In experiments on SiC (F-43m), the volume is 10.35 Å³/atom (diffraction). MACE-MPA-0 (machine-learned potential) gives 3C-silicon carbide (space group #216) a volume of 10.6 Å³/atom.

In experiments on PbSe (Fm-3m), the volume is 28.67 Å³/atom (298 K, diffraction). PBEsol predicts that clausthalite (lead selenide) has a volume of 28.4 Å³/atom.

In the lab, CuO (C2/c) shows a volume of 10.13 Å³/atom (diffraction). MACE-MPA-0 (machine-learned potential) gives CuO (cupric oxide) (space group #131) a volume of 11.2 Å³/atom.

r2SCAN gives CrVO3 (space group #161) (remark: not the ground state) a volume of 10.0 Å³/atom.